Calculated properties

CoNb<sub>8</sub> (Fmmm) (4 GPa) was studied in DFT-r2SCAN, where its total magnetic moment per atom equals 0.08 μB/atom.
Within sX-LDA, ordered PbCdS<sub>0.5</sub>Se<sub>1.5</sub> (Cm) (3 GPa) is found to have a theoretical min. direct gap of 1.112 eV.
ordered SrSi<sub>0.5</sub>Ge<sub>0.5</sub>H<sub>6</sub> (R-3m) ((0001) plane strained biaxially by +2.4%, remaining dimensions unchanged) was studied in PBEsol+D3, where its theoretical energy band gap equals 0.76 eV.
Na2SrCdSb2 (P-4m2) was studied in DFT-PBEsol, where its bulk modulus B equals 23 GPa.
Within DFT-HSE06, cubic Hf<sub>3</sub>N<sub>4</sub> ([111] axis strained by +2.4%, remaining dimensions unchanged) is found to have a theoretical min. direct gap of 1.963 eV, a hole effective mass m<sub>h</sub>* harmonically averaged over directions of 0.540 m0, a ΔE vs. the undeformed cell of 6.454 meV atom⁻¹ and a uniaxial normal stress (compression negative) of 7.384 GPa. In the lab, unstrained Hf3N4 (I-43d) shows a band gap of 2.05 eV (soft X-ray absorption and emission spectroscopy).
Ca3NiTiO6 (R-3c) was studied in DFT-HSE06, where its theoretical energy band gap equals 4.53 eV.
ZnAl4As4S (R3m) was studied in DFT (LDA), where its hole effective mass m<sub>h</sub>* harmonically averaged over directions equals 0.279 m0.
Within DFT (LDA), AgAl<sub>3</sub>Cu<sub>2</sub>In (Amm2) is found to have a DOS near E<sub>F</sub> (about ±0.4 eV) of 0.364 states/eV per atom.